Computed values

Within SevenNet-l3i5+D3(BJ) (machine-learned potential), Mo4SSe6Te (space group Pm) is found to have an E_form of -0.67 eV per atom. Within GW (G0W0@PBE), titanium orthosilicate (space group #65) ([100] axis strained by -2.25%, remaining dimensions unchanged) is found to have a calculated E_gap of 2.75 eV. Within DFT (PBE), CuCo2Ni (space group #25) (+1.12% shear, axes [100] and [001]) is found to have a magnetic moment of 1.02 μB/atom. Within PET-OMat-S (machine-learned potential), Cd3Mg4S4Se3 (space group #160) (biaxial ε_∥ = -1.2%, (11-20) plane) is found to have a V/N of 25.7 Å³/atom. Within HSE06@PBE, 2H-tungsten diselenide (space group #194) ((0001) plane strained biaxially by +3.6%, remaining dimensions unchanged) is found to have a calculated E_gap of 1.25 eV. As measured, unstrained WSe2 (P63/mmc) has a band gap of 1.2 eV (indirect). Within MACE-MPA-0 (machine-learned potential), BaB2S4 (space group #9) (biaxial ε_∥ = +2.4%, (100) plane) is found to have a V/N of 23.0 Å³/atom. As measured, unstrained BaB2S4 (Cc) has a volume of 20.99 Å³/atom (diffraction). antimony tritelluride (space group #166) (6 GPa) was studied in PBE+D3 (remark: without LO-TO splitting), where its highest-frequency Γ mode without LO–TO splitting equals 179 cm^-1. In experiments on Sb2Te3 (rhombohedral, R-3m) at ambient pressure, the highest zone-centre phonon is 165 cm⁻¹ (Raman spectroscopy). Within r2SCAN meta-GGA, Ti4In2CN (space group #164) (remark: doubtful: it includes the strain energy of another functional's geometry) is found to have an E_form of -1.02 eV per atom.